Calculations on phosphorus on the sulfur site (PS) (next to 3 Sn) in Sn2PtS4Se2 [P-3m1] (1 in 16) with SevenNet-l3i5 (machine-learned potential) (remark: doubtful: it includes the strain energy of another functional's geometry) yield a substitution energy E_sub of 1.65 eV. Calculations on AlVC2 [P3m1] with DFT-PBE yield a min. optical phonon freq. at Γ (imag. as negative) of 124.3 cm^-1. With PET-OMat-S (machine-learned potential), we obtain for the (11-20) surface of InAlPAs [R3m] (8.2 Å film) an E_surf of 0.52 J/m². With DFT-PBE, we obtain for the (001) surface of MnP-type NiSi [Pnma] (8.3 Å film) an electron work function of 4.32 eV. As measured, NiSi (Pnma) has a work function of 4.82 eV. Calculations on Si2CGe [Pmn21] with MACE-MPA-0 (machine-learned potential) (remark: doubtful: it relaxed to a cell whose proportions differ from the given one's by over 8%) yield a volume of 14.7 A^3/atom. Calculations on a neutral hydrogen interstitial defect (H_i) in InGa3Te2S2 [P3m1] (32-atom cell, from the pure elements) with MACE-MPA-0 (machine-learned potential) (remark: doubtful: it includes the strain energy of another functional's geometry) yield an E_f of 0.79 eV. Calculations on palladium on the gold site (PdAu) in δ-AuSn [P63/mmc] (12.5% Pd) with DFT-PBEsol (remark: doubtful) yield an electronic density of states near the Fermi level (within about 0.4 eV) of 0.347 states/eV per atom. With DFT-PBE, we obtain for nickel on the cobalt site (NiCo) (8-fold site) in Fe3Co5Pt2 [P4/mmm] (1 in 20) an electronic density of states near the Fermi level (within about 0.4 eV) of 0.870 states/eV per atom, a spin polarization near the Fermi level of -56.33 %, a total spin magnetic moment of the cell of 71.03 μB and a highest spin magnetic moment among all atomic sites of 2.787 μB. Calculations on a neutral Zr vacancy in Zr2TaC3 [P-3m1] (24-atom cell, from the pure elements) with DFT-r2SCAN yield an E_f of 7.87 eV. Calculations on a neutral oxygen vacancy (VO) (site 2 of 4) in LaAlTa2O8 [C2] (36-atom cell) with DFT-r2SCAN yield a theoretical maximum gap around the Fermi energy of 2.757 eV and a theoretical energy of the lowest unoccupied state relative to the highest occupied state of 1.332 eV. With BLYP, we obtain for the (0001) surface of C40 CrSi2 [P6222] (6.4 Å film) (remark: doubtful) an electron work function of 3.90 eV. When CrSi2 (P6222) is measured, the work function is 3.9 eV (approximate mid-value of reported values). Calculations on nitrogen on the oxygen site (NO) (next to 1 W) in WO3 [P-421m] (4.17% N) with DFT-r2SCAN yield a total spin magnetic moment of the cell of 1 μB and a highest spin magnetic moment among all atomic sites of 0.526 μB. Calculations on a (0001)-oriented beta-Si3N4 surface [P63/m] (4.4 Å film) with PBE+D3(BJ) yield a theoretical direct gap Eg,dir of 1.459 eV. Experiment gives bulk Si3N4 (cubic spinel, Fd-3m) a band gap of 4.8 eV (powder, soft X-ray absorption and emission spectroscopy). With PBE+D3(BJ), we obtain for a (0001)-oriented rhombohedral Bi surface [R-3m] (7.8 Å film) (remark: doubtful: it includes the strain energy of another functional's geometry) an E_surf of 0.41 J/m². When Bi (phase not stated) is measured, the mean surface energy is 0.55 J/m² (523 K, approximate value). With HSE06@PBE, we obtain for a sheet of rhombohedral Bi2Se3 [R-3m] (1 layer) a valence band maximum below the vacuum level of 6.27 eV. With DFT-PBE, we obtain for the (001) surface of AuBe [P213] (4.7 Å film) an electron work function of 4.87 eV. Calculations on a (10-10)-oriented WZ AlAs surface (13.9 Å film) with WC yield a valence band maximum below the vacuum level of 5.35 eV. Experimentally, AlAs (F-43m) has an ionisation energy of 6 eV. With DFT-r2SCAN, we obtain for molybdenum on the niobium site (MoNb) (next to 6 N) in TaNb2CN2 [P3m1] (1 in 8) an electronic density of states near the Fermi level (within about 0.4 eV) of 0.295 states/eV per atom. With DFT-PBEsol, we obtain for a (010)-oriented AlBP2 surface [Cm] (6.6 Å film) an avg. NN distance rNN of 2.002 Å, a film thickness (nucleus to nucleus) of 6.984 Å and a minimum distance between any two atoms of 1.796 Å. With DFT-PBEsol, we obtain for BaSrZnTeO6 [F-43m] a shear modulus (VRH average) of 67.84 GPa, an aggregate Young's modulus Y (VRH) of 174.6 GPa, a highest zone-center phonon frequency of the computed cell of 717.5 cm^-1, an isotropic Poisson ratio (VRH) of 0.287, a polycrystalline P-wave velocity of 5.863 km s⁻¹ and a polycrystalline transverse sound velocity of 3.205 km s⁻¹. With DFT-PBEsol, we obtain for CoTa2O6 [P42/mnm] a highest spin magnetic moment among all atomic sites of 2.548 μB. With DFT-r2SCAN, we obtain for a sheet of Ga2TeSe a valence band maximum below the vacuum level of 5.77 eV. With MACE-MPA-0+D3(BJ) (machine-learned potential), we obtain for K5SrCaP3 [I-4m2] (remark: doubtful: the cell and its end members may not have kept one structure) an E_mix (ref. K5Ca2P3 and K5Sr2P3, both I4/mmm) of 5.655 meV/atom. With DFT-PBEsol, we obtain for GaAuS3 [Cc] (remark: doubtful) a harmonic average of the effective mass of holes over crystal directions of 1.053 m_0.